DFT results

formula & space group & system & functional & volume [Å3/atom] & expt. \\
\hline
MgHg2ZnS4 & R3m & - & HISS & 23.2 & - \\
orthorhombic PtSi & Pnma & - & SevenNet-l3i5 (machine-learned potential) & 15.4 & volume 14.95 Å³/atom (diffraction) \\
Fe2RhAu & C2/m & - & PET-OMat-S (machine-learned potential) & 14.1 & - \\
ZnPbP2 & I-42d & - & DFT (PBEsol) & 23.5 & - \\
Au4Pb4BiSb3 & P-43m & - & DFT (PBEsol) & 26.9 & - \\
Sr2PtO4 & Cmmm & - & hybrid DFT (HSE06) & 16.6 & - \\
Pb4SnS3Se2 & Imm2 & - & HISS & 27.1 & - \\
LiRbNa2S2 & P4mm & - & DFT (PBEsol) & 24.5 & - \\
Cu2TeBr6 & R-3 & [1-100] axis strained uniaxially by -1.2% & optPBE-vdW & 29.8 & - \\
MgS & P42/mnm & at 4 GPa & mBEEF & 22.0 & MgS (Fm-3m) at ambient pressure: volume 17.61 Å³/atom (diffraction) \\
TaNb5N6 & P-62m & - & DFT (PBEsol) & 10.4 & - \\
Hf2AuB2 & Cmmm & - & r2SCAN+SOC & 13.7 & - \\
CaMgAu2 & P4/mmm & - & r2SCAN+SOC & 20.3 & - \\
Pb6SSe5 & C2/m & +0.5% (100) biaxial strain & hybrid DFT (HSE06) & 29.1 & - \\
HfSSe & P3m1 & external pressure of 6 GPa & rVV10 & 21.6 & - \\
YHfNb2Ge2 & P4mm & - & SCAN & 19.6 & - \\
Al5N4Sb & I-4m2 & - & hybrid DFT (HSE06) & 13.5 & - \\
RhPdO2 & R-3m & - & OFR2 & 11.9 & - \\
beta-cristobalite SiO2 & I-42d & +1.6% (001) biaxial strain & non-SCC DFTB (tight binding) & 14.4 & unstrained SiO2 (P3221): volume 12.57 Å³/atom (diffraction) \\
Be2ZnSe3 & Cc & - & hybrid DFT (HSE06) & 18.9 & - \\
AlGaSbBi & I2_12_12_1 & - & r2SCAN0 & 29.9 & - \\
ordered Mg0.5Cd0.5Te & Cm & - & DFT (PBEsol) & 33.8 & - \\
ZrAgGa & Amm2 & - & DFT (r2SCAN) & 18.3 & - \\
Sr2CuO3 & Immm & - & r2SCAN+rVV10 & 14.3 & volume 14.54 Å³/atom (diffraction) \\